[PBE] trigonal Ga2AlPAs2 (P3m1), (0001) in-plane biaxial strain of -1% (remark: doubtful): total (electronic + ionic) dielectric constant = 13.5
[r2SCAN] tetragonal MgN2 (I4/mmm): mean density of states in a window of roughly ±0.2 eV centred on EF = 0.486 states/eV per atom, mean carrier speed at the Fermi energy = 4.457 10⁵ m/s
[PBE0@PBE] Sr2CaMoO6 (Fm-3m), at 1.5 GPa: computed electronic band gap = 4.56 eV [measured: Sr2CaMoO6 (P21/c) at ambient pressure: optical gap = 2.7 eV (at room temperature, from the onset of optical absorption)]
[MACE-MPA-0 (machine-learned potential)] HgIn2As2Br2 (C2) (remark: doubtful: it relaxed to a cell whose proportions differ from the given one's by over 8%): isotropic shear modulus μ (Hill approximation) = 5.48 GPa, polycrystalline Young's modulus (Hill) = 14.30 GPa, isotropic Poisson ratio (VRH) = 0.305, polycrystalline longitudinal sound velocity = 1.957 km s⁻¹, aggregate shear-wave velocity VS = 1.037 km s⁻¹, Debye temperature derived from elastic moduli = 106.1 K
[GW (G0W0@PBE)] monoclinic ordered Si0.75Ge0.25O2 (C2): computed min. direct gap = 8.076 eV
[MEAM (force field)] hexagonal CoCu (P-6m2), (10-10) in-plane biaxial strain of +0.75%: mean atomic volume = 11.7 Å3/atom
[r2SCAN] tetragonal AuIn4 (I4/mmm): computed electronic band gap = 0.00 eV
[LDA] orthorhombic CoSnH3 (Cmcm): mean density of states in a window of roughly ±0.2 eV centred on EF = 0.332 states/eV per atom